SevenNet-0 (machine-learned potential) run on InScK2O4 [No. 164], superlattice, 1/1 stacking finished: ΔEf = -2.20 eV/atom
r2SCAN+D3(BJ) run on TaSeS [No. 160], superlattice, 2/2 stacking finished: DOS near EF (about ±0.4 eV) = 0.477 states/eV per atom
r2SCAN+rVV10 run on niobium disulfide (NbS2) [No. 166] finished: DOS near EF (about ±0.4 eV) = 0.512 states/eV per atom
HSE06 run on Cd4SSeTe2 [No. 82] finished: ΔEf = -0.65 eV/atom
r2SCAN run on GaRhV6 [No. 200] finished: volume per atom = 13.4 Å3/atom
r2SCAN run on Cu4Pd6ZnMg [No. 164], superlattice, 1/1 stacking finished: DOS near EF (about ±0.4 eV) = 0.234 states/eV per atom
MACE-MPA-0 (machine-learned potential) run on rock-salt InAs [Fm-3m] finished: volume per atom = 23.4 Å3/atom [experiment: InAs (F-43m): volume 27.79 Å³/atom (diffraction)]
evGW0@r2SCAN run on germanium disulfide (GeS2) [No. 137] finished: median photon energy hν for optical transitions = 7.839 eV
LAK run on AuAgV [No. 8], superlattice, 1/1 stacking (remark: doubtful: it includes the strain energy of another functional's geometry) finished: ΔEf = 0.31 eV/atom
PBEsol run on RuTa5 [No. 65] finished: ΔEf = -0.17 eV/atom
LDA run on SiGeS2Se2 [No. 12], superlattice, 1/1 stacking finished: harmonic average of the effective mass of holes over crystal directions = 1.431 m_0
PBEsol run on Al4CoFe2 [No. 139] finished: ΔEf = -0.35 eV/atom